DFT results

HSE06+D3 run on Cu2ZnGeO4 in P2/c, no. 13 finished: computed least direct gap = 2.40 eV, density = 6.31 g/cm³, energy above competing phases = 32 meV/atom
LDA (rigid bands) run on electron-doped CN/Ge1Si1Ge1/F (ε = −3%, n = 8.3×10¹² cm⁻²) finished: Stark shift of the gap = -45 meV, capacitance-equivalent thickness = 1.81 nm
DFT (r2SCAN) run on Pt4PbAs4P2 in Cc, no. 9 finished: volume = 18.7 Å³/atom
r2SCAN+rVV10 run on Li2TiMoO6 in R3, no. 146 finished: volume = 9.9 Å³/atom
DFT (r2SCAN) run on Mg3Pd in P63cm, no. 185 finished: formation energy = -0.42 eV/atom
r2SCAN+rVV10 run on PbHf3Si4O16 in P-4m2, no. 115 finished: volume = 10.9 Å³/atom
r2SCAN+rVV10 run on orthorhombic CsPbBr3 in Pnma, Se on Br's site finished: room-temperature width of the acceptor's emission band = 0.49 eV, defect's Huang-Rhys factor = 72.8
RPBE run on ThRu2SiP in P4/mmm, (001) surface (remark: on the Th side of (001), nearest to P and Th) finished: barrier to splitting gaseous N2 in RPBE = 0.03 eV, barrier to splitting adsorbed N2 in RPBE = 0.50 eV, transition-state energy for splitting N2 in RPBE = 0.03 eV, energy of N2's fragments side by side in RPBE = -1.55 eV
DFT (r2SCAN) run on LiTm2AsS2 in P63/mmc, no. 194 finished: mean surface energy of the equilibrium shape = 0.63 J/m², share of the equilibrium shape on its main form of face = 52 %, flatness of the equilibrium shape = 2.18, elongation of the equilibrium shape = 1, sphericity of the equilibrium shape = 0.82, formation energy of a 5 nm particle = -1.854 eV per atom
DFT (r2SCAN) run on NbBS in R-3m, no. 166 finished: density = 5.16 g/cm³, cohesive energy = 6.23 eV/atom, states at Fermi level = 0.19 per eV per atom
DFT (r2SCAN) run on KLi4Nb5O10 in P-6m2, no. 187 finished: formation energy = -2.54 eV/atom
r2SCAN run on Al-doped 4H-SiC (10^19.3 cm⁻³) grown at 1900 °C with an anion share of 1 finished: log10 of the holes per cm³ = 18.54, log10 of the compensating charge per cm³ = 13.35, supersaturation = -0.936 eV
r2SCAN+rVV10 run on Rb3LuBr6 in P21/c, no. 14 finished: density = 4.07 g/cm³, energy above competing phases = 23 meV/atom, cohesive energy = 3.65 eV/atom
DFT (r2SCAN) run on Mg3Ni2Rh2Sn5 in R3m, no. 160 finished: formation energy = -0.31 eV/atom
learned potential, on a structure that it relaxed and DFT didn't run on BaPdP (100) surface in P21/c, no. 14 finished: adsorption energy of H by a learned potential, on a structure that it relaxed and DFT didn't = 0.25 eV
r2SCAN+rVV10 run on CaZrO3 in R-3, no. 148 finished: volume = 13.5 Å³/atom [measured: CaZrO3 (Pm-3m): volume 12.99 Å³/atom (diffraction)]